When hexagonal BaAgAs (space group P-6m2) is calculated with GGA-PBEsol, the volume is 27 Å³ per atom. Measurements on BaAgAs (P63/mmc) find a volume of 27.32 Å³/atom (diffraction).
When monoclinic PbSn2Pd6Ca3 (space group C2/m) is calculated with HISS, the volume is 22 Å³ per atom.
When orthorhombic Zn2CaO3 (space group Immm) is calculated with GGA-PBEsol, the volume is 11 Å³ per atom.
When orthorhombic Zr2MgO5 (space group Cmcm) is calculated with GGA-PBEsol, the volume is 13 Å³ per atom.
We ran HSE on tetragonal VCs2F4 (space group I4/mmm) and found that its volume is 20 Å³ per atom.
When Pb4SSe2Te (space group P2/m) (+0.8% biaxial strain in the (001) plane) is calculated with HISS+SOC, the volume is 29 Å³ per atom.
When trigonal PdTe2 (space group P-3m1) is calculated with r2SCAN+SOC, the volume is 25 Å³ per atom. As measured, it has a volume of 23.90 Å³/atom (113 K, diffraction).
We ran GGA-PBEsol on trigonal WNbTa2C2 (space group P3m1) and found that its volume is 13 Å³ per atom.
When SrIn2O4 (space group Pnma) (-1% biaxial strain in the (010) plane) is calculated with PET-MAD-S 1.6+D3(BJ) (machine-learned potential), the volume is 13 Å³ per atom. As measured, unstrained SrIn2O4 (Pnma) has a volume of 13.10 Å³/atom (diffraction).
We ran GGA-PBEsol on orthorhombic Hg2ZnCdSTe3 (space group Amm2) and found that its volume is 30 Å³ per atom.
When tetragonal Li4Au (space group I4/mmm) is calculated with MS-B86bl, the volume is 17 Å³ per atom.
We ran LDA on MoSeTe (space group P63mc) and found that its volume is 22 Å³ per atom.
We ran SCAN+rVV10 on orthorhombic Be3HgS2Se2 (space group Pmm2) (biaxially strained by +0.8% in the (001) plane) and found that its volume is 18 Å³ per atom.
We ran GGA-PBEsol on monoclinic AlIn3N2SbP (space group Cm) and found that its volume is 20 Å³ per atom.
We ran r²SCAN on monoclinic BiAu3Te4 (space group C2/m) and found that its volume is 28 Å³ per atom.
We ran r2SCAN+rVV10 on MgHgTe2 (space group P-4m2) and found that its volume is 34 Å³ per atom.
When monoclinic Ge5STe4 (space group C2/m) is calculated with optB88-vdW, the volume is 27 Å³ per atom.
We ran HSEsol+SOC on rhombohedral Sn2GaCuO6 (space group R3) and found that its volume is 11 Å³ per atom.
When orthorhombic CuNiRhHf (space group Pmmm) (biaxially strained by -0.8% in the (001) plane) is calculated with LDA, the volume is 13 Å³ per atom.
When Ta3W (space group P2/m) is calculated with CHGNet 0.3.0 (machine-learned potential), the volume is 18 Å³ per atom.
When orthorhombic AlAgTe2 (space group Pmn2_1) (biaxially strained by +1.6% in the (100) plane) is calculated with HSE, the volume is 32 Å³ per atom. When unstrained AlAgTe2 (I-42d) is measured, the volume is 29.31 Å³/atom (diffraction).
When monoclinic Zn3MgS2Te2 (space group C2) is calculated with MACE-MPA-0 (machine-learned potential), the volume is 25 Å³ per atom.
We ran vdW-DF3-opt2 on rhombohedral Cd2Be2S3Te (space group R3m) and found that its volume is 22 Å³ per atom.
When tetragonal Ga2Lu2La (space group I4/mmm) is calculated with HSE, the volume is 27 Å³ per atom.
We ran GGA-PBEsol on orthorhombic LiNO2 (space group Amm2) and found that its volume is 12 Å³ per atom.
When tetragonal AlGa2N3 (space group I-4m2) (biaxially strained by -2.25% in the (110) plane) is calculated with LDA, the volume is 11 Å³ per atom.
We ran r²SCAN on hexagonal Al2Ti3Zr3Si (space group P-62m) and found that its volume is 19 Å³ per atom.
We ran HSE on rhombohedral CrCuSe2 (space group R3m) (P = 10 GPa) and found that its volume is 17 Å³ per atom. As measured, CrCuSe2 (R3m) at ambient pressure has a volume of 18.89 Å³/atom (diffraction).
We ran LAK on tetragonal AgTi2 (space group I4/mmm) ([001] axis strained uniaxially by -0.5%) and found that its volume is 18 Å³ per atom.
When orthorhombic LiSi2Sb3 (space group Imm2) is calculated with optB86b-vdW, the volume is 28 Å³ per atom.
When orthorhombic Al2InB2N5 (space group Imm2) ([001] axis strained uniaxially by +3%) is calculated with SOGGA11, the volume is 9 Å³ per atom.
We ran r²SCAN on WPd3Cu2 (space group P4/mmm) and found that its volume is 14 Å³ per atom.